- AuInPtSr in R3m: SevenNet-l3i5 (machine-learned potential) bulk modulus 60 GPa
- BaInPtSn₂ in Imm2: PBEsol bulk modulus 67 GPa
- CGeHf₂ in R3m: MACE-MPA-0 (machine-learned potential) bulk modulus 158 GPa
- AlN₂Ta₄Zn in P6̄m2: PBEsol bulk modulus 222 GPa
- InVZr₂ in P4/mmm: PET-OMat-S (machine-learned potential) bulk modulus 92 GPa
- La3Y in Pm-3m: PBEsol bulk modulus 32 GPa
- Ca₂O₈Zr₃ in C2/m: PBEsol bulk modulus 120 GPa
- AlNi₂Sr in R3̄m: PET-OMat-S (machine-learned potential) bulk modulus 60 GPa
- ZrZnGa2 in P4/mmm: PBEsol bulk modulus 114 GPa
- FeNb₂ in I4/mcm: PBEsol bulk modulus 213 GPa
- AgAu₅Zn in P4/mmm: PET-OMAD-S (machine-learned potential) bulk modulus 136 GPa
- C₂TiW in Amm2: PBEsol bulk modulus 301 GPa
- Nb3Au in Pm-3n: r²SCAN bulk modulus 194 GPa
- ordered Hf₀.₅Zr₀.₅S₁.₅Te₀.₅ in P3m1: HSE06+D3(BJ) bulk modulus 41 GPa
- ordered RbAgSe₀.₅Te₀.₅ in P6̄m2: PBEsol bulk modulus 29 GPa
- HfPt₅ in Cmmm: SevenNet-0 (machine-learned potential) bulk modulus 201 GPa
- TaMo5Pt2 in P-4m2: PBEsol bulk modulus 274 GPa
- Ir2SiGe3 in Pm: PET-OMat-S (machine-learned potential) bulk modulus 139 GPa
- AlHgInTe₄ in I4̄: optB88-vdW bulk modulus 38 GPa
- AgBaBrI₅ in P1: HSE06 bulk modulus 7 GPa
- AgAl₄La₂Zn₃ in P4̄m2: PBEsol bulk modulus 81 GPa
- AgMgPdZr in F4̄3m: PET-OMAD-S (machine-learned potential) bulk modulus 111 GPa
- AlCdIr₄Si₂Sr₄ in I4mm: PET-OMat-S (machine-learned potential) bulk modulus 42 GPa
- rock-salt GaTe in Fm-3m: PET-OMAD-S (machine-learned potential) bulk modulus 56 GPa [observed: GaTe (C2/m): bulk modulus = 36.1 GPa (high-pressure diffraction)]
- ordered Ba₀.₂₅Sr₀.₇₅Te in P4/mmm: MACE-MPA-0 (machine-learned potential) bulk modulus 33 GPa
- Al₇Pd₅ in I4mm: SevenNet-l3i5 (machine-learned potential) bulk modulus 123 GPa
- KSbSn in R3m: PBEsol bulk modulus 23 GPa
- Pb3CdSSe3 in Cm: PET-MAD-S 1.6 (machine-learned potential) bulk modulus 52 GPa
- β-Ga₂Se₃ in Cc: r²SCAN bulk modulus 34 GPa [observed: bulk modulus = 51 GPa (powder, high-pressure X-ray diffraction)]
- O₄TiW in Imm2: PBEsol bulk modulus 88 GPa
- Cr6Al2GaC3 in C2/m: MACE-MPA-0 (machine-learned potential) bulk modulus 195 GPa
- YAgTe2 in P-3m1: LDA bulk modulus 65 GPa